We ran DFT (PBEsol) on B2 nickel monoaluminide (-2% uniaxial strain along [110]) and found that its V/N is 12 Å^3/atom. Measurements on unstrained NiAl (Pm-3m) find a volume of 11.96 Å³/atom (diffraction).
When Sr₂AgCd [#38] is calculated with DFT (PBEsol), the V/N is 32 Å^3/atom.
We ran BLYP on AlVGe [#129] and found that its V/N is 17 Å^3/atom.
We ran r2SCAN-L on BaRuRhP₂ [#119] and found that its V/N is 20 Å^3/atom.
When SrTaP₂O₈ [#12] is calculated with PET-OMat-S (machine-learned potential), the V/N is 14 Å^3/atom.
We ran r2SCAN meta-GGA on Ru₆ZnGaSn₄ [#191] (remark: doubtful) and found that its V/N is 19 Å^3/atom.
When Pt8Cu2ZnHg [I4/mmm] is calculated with DFT (PBEsol), the V/N is 15 Å^3/atom.
We ran rVV10 on Sn₃S₄Se₂ [#156] and found that its V/N is 25 Å^3/atom.
When thorium nitride fluoride [#166] (+1.5% biaxial strain in the (0001) plane) is calculated with HSE06 hybrid DFT, the V/N is 16 Å^3/atom.
When Sc₆Sn₂N [#225] is calculated with HSE06 hybrid DFT, the V/N is 20 Å^3/atom.
We ran r2SCAN meta-GGA on HfScB₄ [#191] and found that its V/N is 10 Å^3/atom.
We ran PET-OMat-S (machine-learned potential) on Zr6GaSb [Pm-3] and found that its V/N is 22 Å^3/atom.
When TaIr₂In [#139] is calculated with DFT-LDA, the V/N is 16 Å^3/atom.
When BSi₂P [#122] is calculated with DFT-LDA, the V/N is 15 Å^3/atom.
When RbScO₂ [#194] (at 3 GPa) is calculated with HSE06 hybrid DFT, the V/N is 14 Å^3/atom. Measurements on RbScO2 (P63/mmc) at ambient pressure find a volume of 14.63 Å³/atom (diffraction).
We ran DFT-LDA on NbCo₂Cu [#225] (-1.5% biaxial strain in the (001) plane) and found that its V/N is 12 Å^3/atom.
When ZnSb2 [I4122] is calculated with HSE06 hybrid DFT, the V/N is 28 Å^3/atom.
We ran PET-OMAD-S (machine-learned potential) on HfZr₂CN₂ [#107] and found that its V/N is 12 Å^3/atom.
We ran SOGGA on ZrPtGa [#194] (+1.5% uniaxial strain along [11-20]) and found that its V/N is 17 Å^3/atom.
When MgHgZn₃S₅ [#160] is calculated with SG4, the V/N is 21 Å^3/atom.
When MgTi₂C [#160] is calculated with HSE12, the V/N is 15 Å^3/atom.
When B2 iron monosilicide is calculated with r2SCAN meta-GGA, the V/N is 10 Å^3/atom.
When LiAg₃ [#221] is calculated with rVV10, the V/N is 17 Å^3/atom.
When TiSi3C4 [Amm2] (+1.5% uniaxial strain along [010]) is calculated with GFN1-xTB (tight binding), the V/N is 11 Å^3/atom.